{"compound": "Ba2RhF8", "space_group": "C2/m", "method": "r2SCAN", "band gap pressure coefficient [meV/GPa]": -4.3, "calculated dE_g/d ln V [eV]": 0.21, "calculated slope of the minimum direct gap vs. ln(V/V0) [eV]": 0.15, "log-log slope of magnetic moment versus volume": 0.05, "bulk modulus B [GPa]": 48.8}
{"compound": "cubic scandium pyrogermanate", "space_group": "No. 227", "method": "r2SCAN", "band gap pressure coefficient [meV/GPa]": 16.9, "calculated dE_g/d ln V [eV]": -3.97, "calculated slope of the minimum direct gap vs. ln(V/V0) [eV]": -4.15, "bulk modulus B [GPa]": 235}
{"compound": "monoclinic Ra₂LaNbO₆", "space_group": "No. 12", "method": "r2SCAN", "band gap pressure coefficient [meV/GPa]": 12.5, "calculated dE_g/d ln V [eV]": -1.60, "calculated slope of the minimum direct gap vs. ln(V/V0) [eV]": -2.98, "bulk modulus B [GPa]": 128}
{"compound": "orthorhombic silver dicyanamide", "space_group": "No. 62", "method": "r²SCAN+rVV10", "band gap pressure coefficient [meV/GPa]": -105, "calculated dE_g/d ln V [eV]": 2.12, "calculated slope of the minimum direct gap vs. ln(V/V0) [eV]": 1.87, "bulk modulus B [GPa]": 20.2}
{"compound": "C4H14MgN2O10P2", "space_group": "P21", "method": "r²SCAN+rVV10", "band gap pressure coefficient [meV/GPa]": -12.0, "calculated dE_g/d ln V [eV]": 0.39, "calculated slope of the minimum direct gap vs. ln(V/V0) [eV]": 0.39, "bulk modulus B [GPa]": 32.4}
{"compound": "triclinic C₈H₁₅AlN₄O₈P₂", "space_group": "No. 2", "method": "r²SCAN+rVV10", "band gap pressure coefficient [meV/GPa]": -21.4, "calculated dE_g/d ln V [eV]": 0.44, "calculated slope of the minimum direct gap vs. ln(V/V0) [eV]": 0.42, "bulk modulus B [GPa]": 20.6}
{"compound": "Na4Mn2(P2O7)F6", "space_group": "P2/c", "method": "r²SCAN+U", "band gap pressure coefficient [meV/GPa]": -39.4, "calculated dE_g/d ln V [eV]": 2.06, "calculated slope of the minimum direct gap vs. ln(V/V0) [eV]": 0.44, "log-log slope of magnetic moment versus volume": 0.07, "bulk modulus B [GPa]": 52.2}
{"compound": "tetragonal Ba₃SrTi₄O₁₂", "space_group": "No. 107", "method": "r2SCAN", "band gap pressure coefficient [meV/GPa]": 5.6, "calculated dE_g/d ln V [eV]": -0.68, "bulk modulus B [GPa]": 121}
{"compound": "As2Te2Se", "space_group": "R-3m", "method": "r²SCAN+rVV10", "band gap pressure coefficient [meV/GPa]": -31.8, "calculated dE_g/d ln V [eV]": 0.99, "calculated slope of the minimum direct gap vs. ln(V/V0) [eV]": 3.87, "bulk modulus B [GPa]": 31.0}
{"compound": "monoclinic BaV(AsO₄)₂", "space_group": "No. 12", "method": "r²SCAN+U", "band gap pressure coefficient [meV/GPa]": -9.9, "calculated dE_g/d ln V [eV]": 0.51, "calculated slope of the minimum direct gap vs. ln(V/V0) [eV]": 0.30, "log-log slope of magnetic moment versus volume": 0.14, "bulk modulus B [GPa]": 51.5}
{"compound": "monoclinic Pb₂TmSbO₆", "space_group": "No. 12", "method": "r2SCAN", "remark": "4f levels left out", "band gap pressure coefficient [meV/GPa]": -5.5, "calculated dE_g/d ln V [eV]": 0.83, "calculated slope of the minimum direct gap vs. ln(V/V0) [eV]": 0.76, "bulk modulus B [GPa]": 151}
{"compound": "monoclinic BaMn(PO₄)₂", "space_group": "No. 12", "method": "r²SCAN+U", "band gap pressure coefficient [meV/GPa]": 52.1, "calculated dE_g/d ln V [eV]": -3.50, "calculated slope of the minimum direct gap vs. ln(V/V0) [eV]": -3.45, "log-log slope of magnetic moment versus volume": 0.20, "bulk modulus B [GPa]": 67.1}
{"compound": "K2LiCoF6", "space_group": "Immm", "method": "r²SCAN+U", "band gap pressure coefficient [meV/GPa]": -4.1, "calculated dE_g/d ln V [eV]": 0.23, "calculated slope of the minimum direct gap vs. ln(V/V0) [eV]": 0.22, "log-log slope of magnetic moment versus volume": 0.01, "bulk modulus B [GPa]": 55.7}
{"compound": "monoclinic strontium molybdate", "space_group": "No. 14", "method": "r2SCAN", "band gap pressure coefficient [meV/GPa]": 0.0, "calculated dE_g/d ln V [eV]": 0.00, "calculated slope of the minimum direct gap vs. ln(V/V0) [eV]": 0.28, "bulk modulus B [GPa]": 54.9, "experiment": "SrMoO4 (scheelite, I41/a): bulk modulus = 71 GPa (powder, 300 K, high-pressure x-ray diffraction)"}
{"compound": "TiTeSe4", "space_group": "C2/m", "method": "r²SCAN+rVV10", "band gap pressure coefficient [meV/GPa]": -104, "calculated dE_g/d ln V [eV]": 2.70, "calculated slope of the minimum direct gap vs. ln(V/V0) [eV]": 2.59, "bulk modulus B [GPa]": 26.0}
{"compound": "orthorhombic ordered CaTe₀.₇₅Se₀.₂₅", "space_group": "No. 65", "method": "r²SCAN+rVV10", "band gap pressure coefficient [meV/GPa]": -64.0, "calculated dE_g/d ln V [eV]": 2.82, "calculated slope of the minimum direct gap vs. ln(V/V0) [eV]": 2.82, "bulk modulus B [GPa]": 44.1}
{"compound": "ZnBeTe2", "space_group": "I-42d", "method": "r²SCAN+rVV10", "band gap pressure coefficient [meV/GPa]": -32.6, "calculated dE_g/d ln V [eV]": 1.84, "calculated slope of the minimum direct gap vs. ln(V/V0) [eV]": 2.49, "bulk modulus B [GPa]": 56.5}
{"compound": "rhombohedral Fe₂ScTiO₆", "space_group": "No. 146", "method": "r²SCAN+U", "band gap pressure coefficient [meV/GPa]": -9.7, "calculated dE_g/d ln V [eV]": 1.92, "calculated slope of the minimum direct gap vs. ln(V/V0) [eV]": 1.11, "log-log slope of magnetic moment versus volume": 0.13, "bulk modulus B [GPa]": 197}
{"compound": "monoclinic MgMn₃CrO₈", "space_group": "No. 8", "method": "r²SCAN+U", "band gap pressure coefficient [meV/GPa]": -1.6, "calculated dE_g/d ln V [eV]": 0.22, "calculated slope of the minimum direct gap vs. ln(V/V0) [eV]": 0.22, "log-log slope of magnetic moment versus volume": 0.35, "bulk modulus B [GPa]": 140}
{"compound": "AgPt2Se3", "space_group": "P-3m1", "method": "r2SCAN", "band gap pressure coefficient [meV/GPa]": -39.6, "calculated dE_g/d ln V [eV]": 2.35, "calculated slope of the minimum direct gap vs. ln(V/V0) [eV]": 3.01, "bulk modulus B [GPa]": 59.4}
{"compound": "triclinic NiV₃(PO₄)₆", "space_group": "No. 1", "method": "r²SCAN+U", "band gap pressure coefficient [meV/GPa]": 44.5, "calculated dE_g/d ln V [eV]": -2.81, "calculated slope of the minimum direct gap vs. ln(V/V0) [eV]": -2.77, "log-log slope of magnetic moment versus volume": 2.15, "bulk modulus B [GPa]": 63.0}
{"compound": "SrCuRuO6", "space_group": "C2", "method": "r2SCAN", "band gap pressure coefficient [meV/GPa]": -5.6, "calculated dE_g/d ln V [eV]": 0.46, "calculated slope of the minimum direct gap vs. ln(V/V0) [eV]": 0.46, "log-log slope of magnetic moment versus volume": 0.01, "bulk modulus B [GPa]": 82.0}
{"compound": "monoclinic InAl₂N₃", "space_group": "No. 9", "method": "r2SCAN", "band gap pressure coefficient [meV/GPa]": 27.9, "calculated dE_g/d ln V [eV]": -5.14, "calculated slope of the minimum direct gap vs. ln(V/V0) [eV]": -5.63, "bulk modulus B [GPa]": 184}
{"compound": "tetragonal Y₂CuO₄", "space_group": "No. 139", "method": "r2SCAN", "band gap pressure coefficient [meV/GPa]": 1.5, "calculated dE_g/d ln V [eV]": -0.24, "calculated slope of the minimum direct gap vs. ln(V/V0) [eV]": -0.59, "log-log slope of magnetic moment versus volume": 0.18, "bulk modulus B [GPa]": 157}